{"compound": "TiZrSe4 (titanium zirconium selenide)", "space_group": "P-3m1", "method": "revPBE", "DOS within ~0.4 eV of E_F [states/eV per atom]": 0.257}
{"compound": "InGaS2 (indium gallium sulfide)", "space_group": "P-6m2", "method": "LDA (VWN)", "theoretical lowest direct bandgap [eV]": 0.811}
{"compound": "Ti3NiO6 (titanium nickel oxide)", "space_group": "R3", "method": "DFT-PBE", "remark": "doubtful: the gap is so narrow that the bands may be crossed or inverted", "theoretical bandgap [eV]": 0.09}
{"compound": "InGa", "space_group": "Aem2", "system": "+1.2% uniaxial strain along [001]", "method": "PBEsol+D3(BJ)", "theoretical bandgap [eV]": 0.00}
{"compound": "PbHgSeTe", "space_group": "R3m", "method": "DFT-PBEsol", "atomic volume [Å3/atom]": 27.7}
{"compound": "In4S3Se3", "space_group": "R32", "system": "-3.6% biaxial strain in the (10-10) plane, other dimensions held", "method": "PET-MAD-S 1.6 (machine-learned potential)", "remark": "without LO-TO splitting", "highest Γ-point phonon frequency [cm-1]": 337}
{"compound": "InGa2Sb3", "space_group": "P3m1", "method": "DFT-PBEsol", "remark": "doubtful", "c44 [GPa]": 22.95, "Poisson's ratio from the Hill-averaged bulk and shear moduli": 0.292, "H_V (empirical estimate) [GPa]": 3.470, "aggregate compressional wave velocity V_P [km/s]": 3.738, "transverse elastic wave velocity in the polycrystal [km/s]": 2.025, "Θ_D (elastic) [K]": 215.1}
{"compound": "Ge2NbSi2Zr", "space_group": "C2", "method": "DFT-PBEsol", "DOS within ~0.2 eV of E_F [states/eV per atom]": 0.251}
{"compound": "ZrHfO4 (zirconium hafnium oxide)", "space_group": "P-4m2", "system": "+2% (001) biaxial strain", "method": "RPBE", "atomic volume [Å3/atom]": 12.1}
{"compound": "Ge3N8Si3", "space_group": "Pm", "system": "+0.75% (010) biaxial strain", "method": "DFT-PBEsol", "remark": "doubtful", "E_strained − E_unstrained [meV atom⁻¹]": 1.596}
{"compound": "Co3PdSi4 (cobalt palladium silicide)", "space_group": "R3", "system": "+2% (10-10) biaxial strain", "method": "DFT-PBEsol", "c [angstrom]": 8.032, "density [g cm⁻³]": 7.065, "mean nearest-neighbour distance [angstrom]": 2.335, "minimum first-shell coordination distance d_min of Si [angstrom]": 2.301, "maximum first-shell bond length around silicon [angstrom]": 2.968, "strain along the (10-10) plane normal [%]": -1.699}
{"compound": "GeO4Te", "space_group": "Cmmm", "method": "SevenNet-0 (machine-learned potential)", "atomic volume [Å3/atom]": 12.2}
{"compound": "Lu3Sc5Te", "space_group": "P-62m", "method": "r²SCAN+SOC", "DOS within ~0.2 eV of E_F [states/eV per atom]": 0.967}
{"compound": "silver aluminum sulfide (AgAlS2)", "space_group": "P3m1", "system": "+1% [1-100] uniaxial strain", "method": "PET-MAD-S 1.6 (machine-learned potential)", "E_strained − E_unstrained [meV atom⁻¹]": 0.544, "tension-positive uniaxial stress [GPa]": 0.912}
{"compound": "AlAs2In6P5", "space_group": "R3m", "system": "+1.5% (0001) biaxial strain", "method": "LAK", "m_e* [m₀]": 0.11}
{"compound": "w-boron nitride", "method": "SevenNet-l3i5 (machine-learned potential)", "c44 [GPa]": 243.3, "Poisson's ratio from the Hill-averaged bulk and shear moduli": 0.206, "H_V (empirical estimate) [GPa]": 41.93, "aggregate compressional wave velocity V_P [km/s]": 14.73, "transverse elastic wave velocity in the polycrystal [km/s]": 8.966, "Θ_D (elastic) [K]": 1626, "experiment": "Knoop hardness = 3400 kgf/mm² (wurtzite), longitudinal speed of sound = 16000 m/s, or 16 km/s (wurtzite, orientational average, inelastic X-ray scattering), transverse speed of sound = 11450 m/s, or 11.45 km/s (wurtzite, orientational average, inelastic X-ray scattering), Debye temperature = 1460 K (w-BN (wurtzite)); BN (cubic, F-43m): Poisson's ratio = 0.121 (298 K, isotropic aggregate average from single-crystal elastic constants)"}
{"compound": "willemite-II Si3N4", "space_group": "I-43d", "method": "DFT-PBEsol", "m_e* [m₀]": 0.60, "experiment": "Si3N4 (amorphous): electron mass = 0.5 m_e (film, approximate value)"}
{"compound": "molybdenum mononitride (MoN)", "space_group": "P6_3mc", "method": "DFT-PBEsol", "unit cell dimension a [angstrom]": 2.935, "c [angstrom]": 6.196, "density [g cm⁻³]": 7.903, "mean nearest-neighbour distance [angstrom]": 1.969, "experiment": "MoN (hexagonal): density = 9.2 g/cm³ (298 K)"}
{"compound": "layered alpha-lithium aluminate", "system": "-1.2% (0001) biaxial strain", "method": "DFT-PBEsol", "unit cell dimension a [angstrom]": 2.770, "c [angstrom]": 14.23, "density [g cm⁻³]": 3.474, "mean nearest-neighbour distance [angstrom]": 1.948, "minimum first-shell coordination distance d_min of Li [angstrom]": 2.087, "maximum first-shell bond length around lithium [angstrom]": 2.087, "experiment": "unstrained LiAlO2 (α, NaHF2 type, R-3m): a = 2.801, c = 14.214 Å; unstrained LiAlO2 (α, R-3m): density = 3.41 g/cm³"}
{"compound": "CdCuO2", "space_group": "P21/m", "system": "on the lattice of CdSnO2", "method": "PBE+D3(BJ)", "theoretical bandgap [eV]": 0.00}
{"compound": "FeNbO3 (iron niobium oxide)", "space_group": "Cmcm", "method": "PBE+U", "formation energy [eV atom⁻¹]": -2.20}
{"compound": "Sn3SeTe2", "space_group": "P-3m1", "system": "+2.4% biaxial strain in the (0001) plane", "method": "DFT-r2SCAN", "atomic volume [Å3/atom]": 31.3}
{"compound": "CdZnW2O8 (cadmium zinc tungsten oxide)", "space_group": "P2", "system": "shear strain of +1.5% between the [001] and [010] directions", "method": "HSE06@PBE", "theoretical bandgap [eV]": 4.71}
{"compound": "tetragonal lead(II) oxide", "method": "DFT (LDA)", "remark": "without LO-TO splitting", "highest Γ-point phonon frequency [cm-1]": 424}
{"compound": "cupric oxide (CuO)", "system": "free-standing 2D crystal", "method": "DFT-PBEsol", "remark": "doubtful; without LO-TO splitting", "highest Γ-point phonon frequency [cm-1]": 535}
{"compound": "GeN4Si2", "space_group": "P2_1/m", "system": "+2% uniaxial deformation along [100], cell otherwise fixed", "method": "GFN1-xTB (tight binding)", "orientationally averaged effective hole mass (harmonic average) [m₀]": 2.084, "E_strained − E_unstrained [meV atom⁻¹]": 3.706, "tension-positive uniaxial stress [GPa]": 4.963}
{"compound": "Mo4SSe7", "space_group": "Pm", "system": "+1.5% (001) biaxial strain", "method": "HSE06@PBE", "theoretical lowest direct bandgap [eV]": 1.574}
{"compound": "MgMnO2 (magnesium manganese oxide)", "space_group": "Cm", "method": "DFT-PBE", "remark": "not the ground state; doubtful: the gap is so narrow that the bands may be inverted", "orientationally averaged effective hole mass (harmonic average) [m₀]": 2.610}
{"compound": "indium monosulfide (InS)", "space_group": "C2/m", "method": "PBE+D3(BJ)", "atomic volume [Å3/atom]": 22.9, "experiment": "InS (Pnnm): volume = 23.29 Å³/atom (diffraction)"}
{"compound": "Mg2ZnO3", "space_group": "P-3m1", "system": "+1.5% biaxial strain in the (0001) plane, other dimensions held", "method": "HSE06@PBE", "theoretical lowest direct bandgap [eV]": 4.875}
{"compound": "WSeTe", "space_group": "P-6m2", "system": "-0.75% biaxial strain in the (0001) plane", "method": "PBE+D3(BJ)", "m_e* [m₀]": 0.38}
{"compound": "manganese (Mn)", "space_group": "Fmmm", "system": "at 10 GPa", "method": "DFT-PBE", "theoretical bandgap [eV]": 0.00, "experiment": "Mn (phase not stated) at ambient pressure: band gap = 0 eV (a metal, no gap)"}